First-principles data

Experiment gives CuInO2 (R-3m) a = 3.29, c = 17.39 Å (3-layer polytype, powder). With PBE, we obtain for delafossite copper indium oxide (R-3m, No. 166) a length of lattice vector a of 3.347 angstrom, a unit-cell edge length c of 17.48 angstrom, a density of 6.180 g cm⁻³, an average nearest-neighbor distance of 1.938 angstrom and a min. internuclear distance of 1.849 angstrom.
With PBE, we obtain for a substitutional arsenic impurity at the sulfur site (As<sub>S</sub>) (next to 1 Ca and 3 Cd) in CdHgCa<sub>2</sub>S<sub>4</sub> (P3m1, No. 156) (1 out of 16) a length of lattice vector a of 4.392 angstrom, a unit-cell edge length c of 13.97 angstrom, a mean distance between the dopant and its 4 nearest neighbours of 2.754 angstrom and a change in average atomic volume of 1.030 %.
With PBE, we obtain for a substitutional copper impurity at the magnesium site (Cu<sub>Mg</sub>) (site 2 of 2) in Mg<sub>4</sub>ZrN<sub>4</sub> (P-43m, No. 215) (1 out of 16) a length of lattice vector a of 4.934 angstrom, a mean distance between the dopant and its 4 nearest neighbours of 2.163 angstrom and a change in average atomic volume of -0.469 %.
Calculations on InTe (P-6m2) with PBE+D3(BJ) yield a length of lattice vector a of 4.325 angstrom and a unit-cell edge length c of 17.37 angstrom.
Calculations on a substitutional mercury impurity at the lithium site (Hg<sub>Li</sub>) in Li<sub>4</sub>SrS<sub>2</sub>Br<sub>2</sub> (P4/mmm, No. 123) (1 out of 16) with PBE yield a length of lattice vector a of 4.470 angstrom, a unit-cell edge length c of 10.97 angstrom, a mean distance between the dopant and its 2 nearest neighbours of 2.706 angstrom and a change in average atomic volume of 1.997 %.
With LDA, we obtain for a substitutional nickel impurity at the zinc site (Ni<sub>Zn</sub>) in ordered Mg<sub>0.5</sub>Zn<sub>0.5</sub>O (R-3m, No. 166) (1 out of 7) a length of lattice vector a of 2.968 angstrom, a unit-cell edge length c of 14.39 angstrom, a mean distance between the dopant and its 6 nearest neighbours of 2.089 angstrom and a change in average atomic volume of -0.703 %.
As measured, CaSb2 (P21/m) has a = 4.74, b = 4.18, c = 9.071 Å (monoclinic, 300 K, powder XRD, on the paper's own axes). Calculations on CaSb2 (P21/m) with PBE yield a length of lattice vector a of 4.686 angstrom, a cell parameter along the b axis of 4.291 angstrom, a unit-cell edge length c of 8.881 angstrom, a density of 5.453 g cm⁻³, an average nearest-neighbor distance of 3.102 angstrom and an angle between the a and c axes of the conventional cell of 104.7 °.
Calculations on a substitutional bismuth impurity at the lead site (Bi<sub>Pb</sub>) in rock-salt lead telluride (Fm-3m, No. 225) (1 out of 16) with PBEsol yield a length of lattice vector a of 6.441 angstrom, a mean distance between the dopant and its 6 nearest neighbours of 3.172 angstrom and a change in average atomic volume of -0.182 %.